First-principles data

According to GGA-PBEsol, FeK2O3 in Cmcm, #63 has a volume of 17.7 Å³/atom.

At the GGA-PBE level, InYN2 in P4/mmm, #123 (+1% equibiaxial strain in (001)) shows a volume of 14.2 Å³/atom.

At the GGA-PBEsol level, BiLi2SbF12 in P-1, #2 shows a volume of 13.2 Å³/atom.

At the MACE-MPA-0 (machine-learned potential) level, Mg3Sb2As2P2 in Cmm2, #35 (uniaxial strain ∥ [010]: -0.5%) shows a volume of 27.0 Å³/atom.

According to GGA-PBEsol, bilayer iridate Ir2Sr3O7 in Ccce, #68 (uniaxial strain ∥ [100]: +2%) has a volume of 13.1 Å³/atom.

At the GGA-PBE level, PbCdMg2 in Pmm2, #25 (-1% equibiaxial strain in (100)) shows a volume of 24.0 Å³/atom.

According to SevenNet-l3i5 (machine-learned potential), SnInCu6 in P4/mmm, #123 has a volume of 14.4 Å³/atom.

At the PET-OMat-S (machine-learned potential) level, GeSi3C3Sn in P3m1, #156 shows a volume of 14.2 Å³/atom.

Experiment gives WN (P-6m2) a volume of 10.23 Å³/atom (diffraction). According to PET-MAD-S 1.6 (machine-learned potential), delta-WN has a volume of 10.1 Å³/atom.

At the PET-OMat-S (machine-learned potential) level, MgCdGe2O4 in R3m shows a volume of 14.6 Å³/atom.

At the PET-MAD-S 1.6 (machine-learned potential) level, SnCdSb2 in I-42d, #122 (-1.5% equibiaxial strain in (001)) shows a volume of 34.5 Å³/atom.

At the BLYP level, Cd2SeTe in P-4m2, #115 shows a volume of 35.0 Å³/atom.

According to MACE-MPA-0+D3(BJ) (machine-learned potential), Al2NP in P-6m2, #187 has a volume of 15.7 Å³/atom.

Measurements on unstrained Al2FeO4 (Fd-3m) find a volume of 9.69 Å³/atom (diffraction). According to MACE-MPA-0 (machine-learned potential), Al2FeO4 in Fd-3m, #227 (uniaxial strain ∥ [110]: +1%) has a volume of 10.1 Å³/atom.

At the GGA-PBEsol level, HgPbS2 in R-3m, #166 shows a volume of 22.8 Å³/atom.

At the GGA-PBEsol level, Ge2SeTe in Cm, #8 (-2% equibiaxial strain in (010)) shows a volume of 23.2 Å³/atom.

At the rev-vdW-DF2 level, SnCdO2 in P4mm, #99 shows a volume of 17.4 Å³/atom.

As measured, CaO (Fm-3m) at ambient pressure has a volume of 13.94 Å³/atom (298 K, diffraction). At the rigid-ion Morse (force field) level, CaO (at 3 GPa) shows a volume of 13.3 Å³/atom.

In experiments on unstrained TiSe2O6 (P21/c), the volume is 13.75 Å³/atom (diffraction). According to r2SCAN+D3(BJ)-ATM, TiSe2O6 in P21/c, #14 (+1.5% equibiaxial strain in (100)) has a volume of 14.2 Å³/atom.

At the GGA-PBEsol level, InSc2YN4 in P2/m, #10 (uniaxial strain ∥ [001]: -1%) shows a volume of 12.3 Å³/atom.

Experimentally, TaLaO4 (Cmc21) has a volume of 13.70 Å³/atom (diffraction). According to RPBE, TaLaO4 in P-4m2, #115 has a volume of 13.1 Å³/atom.

At the GGA-PBE level, Ru2LaNaO6 in Amm2, #38 shows a volume of 12.0 Å³/atom.

In the lab, unstrained Si (Fd-3m) shows a volume of 20.02 Å³/atom (298 K, diffraction). According to rSCAN, hexagonal diamond Si in P63/mmc (+4.5% biaxial strain in the (0001) plane) has a volume of 21.7 Å³/atom.

At the GGA-PBE level, Ni2PtCo9 in P4/mmm, #123 shows a volume of 11.4 Å³/atom.

According to GGA-PBE, Fe20Pd3As6 in Fm-3m has a volume of 13.3 Å³/atom.

As measured, unstrained RuO2 (P42/mnm) has a volume of 10.45 Å³/atom (diffraction). According to GFN1-xTB (tight binding), rutile RuO2 (-2.4% equibiaxial strain in (001)) has a volume of 10.2 Å³/atom.

At the PET-OMat-S (machine-learned potential) level, PbGaV6 in Pm-3, #200 shows a volume of 14.9 Å³/atom.

At the GGA-PBEsol level, AgInO in Cmme, #67 (remark: doubtful) shows a volume of 17.9 Å³/atom.

According to PBE+U, Lu2NiSi4O12 in C2/m has a volume of 12.2 Å³/atom.

At the MACE-MPA-0 (machine-learned potential) level, Sn2CoRu in P6/mmm, #191 shows a volume of 18.5 Å³/atom.

Experimentally, unstrained GaCsS2 (C2/c) has a volume of 30.83 Å³/atom (diffraction). At the PET-OMAD-S (machine-learned potential) level, GaCsS2-mC16 (-2.4% equibiaxial strain in (001)) shows a volume of 29.1 Å³/atom.

According to MACE-MPA-0 (machine-learned potential), ZrNiLi2O4 in C2/m, #12 (uniaxial strain ∥ [010]: -2.4%) has a volume of 10.2 Å³/atom.